First-principles data

Task: estimate the vdW-DF3-opt2 result for the ordered Mg0.5Zn0.5Ag(110) surface (space group Fm-3m) (11.3 Å film) (remark: doubtful: it includes the strain energy of another functional's geometry).
Answer: γ_surf 1.03 J/m2

Q: What does r²SCAN+rVV10 give for ureyite (NaCrSi2O6)?
A: The largest atomic spin magnetic moment is 2.549 Bohr magnetons.
Measurements on NaCrSi2O6 (C2/c) find an ordered moment of 2.3 μB (for Cr).

Q: What does HSE06 give for an Au dopant on a Ru site in LaRu2Ga2 (space group I4/mmm) (1 in 10)?
A: The electronic density of states near the Fermi level (within about 0.4 eV) is 0.334 states/eV per atom.

Task: estimate the OFR2 result for neutral Ca on the Rh site in Ca2RhIn3 (space group R-3m) (24-atom cell).
Answer: electronic density of states near the Fermi level (within about 0.4 eV) 0.503 states/eV per atom